DFT results

MnP-type NiSi, (001) face, 11.3 Å thick film
functional: r²SCAN
work function Φ: 4.52 eV
experiment: NiSi (Pnma): work function 4.84 eV

AgCu2Ni in P2_1/m, Li(Cu) defect (next to 9 Cu and 3 Ni), dopant: Li, 12.5%
functional: GGA-PBEsol
DOS near E_F (about ±0.4 eV): 0.581 states/eV per atom

BiInS3 in P2_1/m
functional: HSE06@PBE
theoretical electronic band gap: 1.90 eV
experiment: BiInS3 (Pnma): band gap 1.3 eV (film, 500 nm, optical absorption)

Ru2CoPtAl4 in P4/mmm, (110) surface, 4.2 Å film
functional: r²SCAN
theoretical electronic band gap: 0.00 eV

SSeSn2 in Amm2, 2D slab, 3-layer-thick film
functional: LDA
remark: doubtful
m_e*: 1.06 mₑ

rutile O2Sn, (100) face, 7.2 Å thick film
functional: HSE06@PBE
theoretical direct band gap: 3.100 eV
experiment: bulk O2Sn (P42/mnm): band gap 3.6 eV (300 K, optical)

Cu2O in Pn-3m, (111) surface, 7.3 Å film
functional: GGA-PBEsol
⟨d_NN⟩: 1.830 angstrom
film thickness measured between the outermost atomic centers: 6.190 angstrom
minimum atomic pair distance r_min: 1.813 angstrom

GeSi2Sn in R3m, (11-20) face, 10.3 Å layer with hydrogen surface passivation
functional: PBE+D3
ionisation energy: 4.55 eV